First-principles data

According to PET-OMat-S (machine-learned potential), a 2D sheet of WNbS3Se (uniaxially strained in-plane by -0.75%, normal to a shortest lattice vector) has a total energy per atom referenced to zero strain of 0.541 meV/atom and an in-plane uniaxial stress (+ tensile, − compressive) of -0.719 N/m. According to rev-vdW-DF2, NbW2ReS8 (Pmm2, #25) has a directional harmonic mean hole mass ⟨1/m_h*⟩⁻¹ of 0.758 m0. According to r2SCAN+D3(BJ), GaAs (P63/mmc, #194) has a mean atomic volume of 18.8 Å³/atom. In the lab, GaAs (F-43m) shows a volume of 22.59 Å³/atom (diffraction). According to optB88-vdW, ordered Hf0.5Zr0.5O2 (Cmmm, #65) (remark: doubtful: it includes the strain energy of another functional's geometry) has a formation energy per atom of -3.78 eV/atom. According to PBE+D3(BJ), HfSSe (P3m1, #156) has a m_e* of 0.50 m0. According to GFN1-xTB (tight binding), NbMoS4 (P-6m2) has a density of states at the Fermi level of 0.891 states/eV per atom. According to DFT (LDA), InGa3Se2S2 (P3m1) has a mean atomic volume of 23.1 Å³/atom. According to PBE0, B1 SrSe (+2.4% strain applied along the [001] axis) has a theoretical E_g of 4.16 eV. Experimentally, unstrained SrSe (NaCl type, Fm-3m) has an optical gap of 3.73 eV (300 K, absorption edge).